DFT results

Experimentally, Ti (P63/mmc) has a volume of 17.64 Å³/atom (diffraction). Ti [#191] was studied in DFT (PBEsol), where its volume per atom equals 16.4 Å³ per atom.
In the lab, Bi (R-3m) shows a volume of 35.38 Å³/atom (diffraction). Bi [P4/nmm] was studied in DFT (PBEsol), where its volume per atom equals 33.3 Å³ per atom.
Within DFT (PBEsol), La2FeScO6 [P4/mmm] (at 3 GPa) is found to have a volume per atom of 11.8 Å³ per atom.
Within AM05, HfZrO4 [P-4m2] (-1% uniaxial strain along [001]) is found to have a volume per atom of 10.9 Å³ per atom.